{"formula": "NH4PBr4", "sg": "P-1", "xc": "r²SCAN+D4", "density [g cm⁻³]": 2.87, "E_compound − E_competing phases [meV/atom]": 35}
{"formula": "Li6CdSe4", "sg": "P-42m", "xc": "HSEsol", "mean atomic volume [Å^3/atom]": 19.5}
{"formula": "orthorhombic CaHfO3", "sg": "Pnma", "xc": "r2SCAN", "density [g cm⁻³]": 6.97, "E_compound − E_competing phases [meV/atom]": -38, "atomization energy per atom [eV per atom]": 7.05}
{"formula": "Ba2CrSbO6", "sg": "R3m", "xc": "r2SCAN", "theoretical direct gap E_g^dir [eV]": 0.51}
{"formula": "Sr2Sb2O2Se3", "sg": "C2/c", "xc": "HSE06", "theoretical E_g [eV]": 2.10, "lab value": "Sr2Sb2O2Se3 (P21/c): optical gap 1.72 eV (at an unstated temperature, by diffuse reflectance, on a powder)"}
{"formula": "cubic ZnTe", "xc": "r2SCAN", "theoretical direct gap E_g^dir [eV]": 1.77, "lab value": "band gap 2.26 eV"}
{"formula": "NaLiFe2S4", "sg": "P21", "xc": "r2SCAN", "largest local moment [Bohr magnetons]": 3.44, "saturation magnetisation μ_0M_s [T]": 0.00, "energy advantage of parallel spin alignment over the best alternative arrangement [meV per magnetic atom]": -494}
{"formula": "dolomite-type SrSn(BO3)2", "sg": "R-3", "xc": "r2SCAN", "density [g cm⁻³]": 4.51, "E_compound − E_competing phases [meV/atom]": -22, "atomization energy per atom [eV per atom]": 6.07}
{"formula": "Os2TiGa", "sg": "Fm-3m", "case": "compare: mixture", "xc": "RPBE", "V_RPBE [Å^3/atom]": 14.70, "ΔE_f (RPBE) [eV per atom]": -0.338}
{"formula": "NiTe2", "sg": "Pa-3", "xc": "r²SCAN+rVV10", "mean atomic volume [Å^3/atom]": 21.4, "lab value": "NiTe2 (P-3m1): volume 22.94 Å³/atom (diffraction)"}
{"formula": "Cs2KScF6", "sg": "Fm-3m", "xc": "r2SCAN", "density [g cm⁻³]": 3.99, "E_compound − E_competing phases [meV/atom]": -42}
{"formula": "La2AlO3N", "sg": "I4mm", "xc": "r²SCAN+D4", "magnetic moment [μB per atom]": 0.00}
{"formula": "LiVO(AsO4)", "sg": "Cmme", "xc": "r²SCAN+U", "mean atomic volume [Å^3/atom]": 11.8, "lab value": "LiVO(AsO4) (Pnma): volume 11.39 Å³/atom (diffraction)"}
{"formula": "Ba2EuI5Br", "sg": "P1", "xc": "PBE", "largest local moment [Bohr magnetons]": 6.88, "saturation magnetisation μ_0M_s [T]": 0.16, "energy advantage of parallel spin alignment over the best alternative arrangement [meV per magnetic atom]": 0.0}
{"formula": "HgCr2O4", "sg": "Fd-3m", "xc": "r²SCAN+U", "density [g cm⁻³]": 7.44, "E_compound − E_competing phases [meV/atom]": 5, "lab value": "density 7540 kg/m³ (cubic F)"}
{"formula": "AgVOF5", "sg": "Imm2", "xc": "r²SCAN+rVV10", "largest local moment [Bohr magnetons]": 0.38, "saturation magnetisation μ_0M_s [T]": 0.00, "energy advantage of parallel spin alignment over the best alternative arrangement [meV per magnetic atom]": -36}